Simulation summary

With HSE06 hybrid DFT, we obtain for Sr2TeS in R-3m, rhombohedral a computed E_g of 2.46 eV.
With RPBE, we obtain for the (010) surface plane of calcium titanium nitride (CaTi2N3) in Immm, orthorhombic an E_ads(H) from RPBE of -0.17 eV, a ΔE_ads(OH) at the RPBE level of -1.158 eV and a RPBE adsorption energy difference ΔE_H − ΔE_OH of 0.99 eV.
With r2SCAN meta-GGA, we obtain for PbCu2CdSeS3 in Cm a formation energy from the elements of -0.42 eV/atom.
With optB86b-vdW, we obtain for MgGeO3 ilmenite a computed direct band gap of 4.03 eV. Measurements on MgGeO3 (Pbca) find an optical gap of 5.68 eV (polycrystal, 295 K, diffuse reflectance).
With r2SCAN meta-GGA, we obtain for Co3Ga2 in P4/mmm a bulk modulus of 182 GPa.
With r²SCAN+rVV10, we obtain for Na2CeCu2Te4 in C2/m (remark: the magnetic order is undecided) a maximum on-site magnetic moment of 0.49 μ_B, a saturation magnetic polarisation J_s of 0.00 T, an abs(P(E_F)) of 0.00 % and a lowest energy among non-FM spin configurations, referenced to FM of -1 meV per magnetic atom.
With RPBE, we obtain for the (211) surface plane of gallium germanide (Ga3Ge) in Fm-3m, cubic (remark: on (211), nearest to Ga) a RPBE energy of CO2 fragments coadsorbed on neighboring sites of 0.83 eV.
Calculations on the (112) surface plane of Ni6CuAl intermetallic in P4/mmm, tetragonal with r2SCAN meta-GGA yield a surface formation energy of 2.03 J m-2.
Calculations on the (411) surface plane of calcium aluminum oxide (Ca2Al2O5) in Ima2, orthorhombic with r²SCAN+rVV10 (remark: may be polar) yield a surface formation energy of 1.86 J m-2.
With the study of adsorption in HSE06 (starting from r²SCAN+rVV10's structures), we obtain for the (010) surface plane of Ag2HgGeTe3Se in Cm, monoclinic an E_ads(O) from HSE06 of 1.53 eV, an E_ads(S) from HSE06 of 0.45 eV and a difference in adsorption energies (O minus S) at the HSE06 level of 1.082 eV.
Calculations on Nb2Te2S in P2_1/m, monoclinic with r2SCAN meta-GGA yield a mean atomic volume of 23.1 Å³/atom.
With HSE06 hybrid DFT, we obtain for Ca2ZnTeS2 in Cmc2_1, orthorhombic a formation energy from the elements of -1.53 eV/atom.
Calculations on KAg2AsO4 in I-42m with r2SCAN meta-GGA yield a mean atomic volume of 15.3 Å³/atom. Experimentally, it has a volume of 15.42 Å³/atom (293 K, diffraction).
With r²SCAN+rVV10, we obtain for ZnGaSnBi3 intermetallic in Imm2, orthorhombic a bulk modulus of 43 GPa.
Calculations on ZrCd7Zn8Sn16Sb32 in P-4 with r²SCAN+rVV10 yield a formation energy from the elements of -0.05 eV/atom.
With r²SCAN+U, we obtain for lithium titanium vanadium oxide (Li2TiVO5) in P4/nmm, tetragonal a mass per unit volume of 3.22 g/cc and a formation energy ΔE_cp relative to the most competing phases of 52 meV/atom.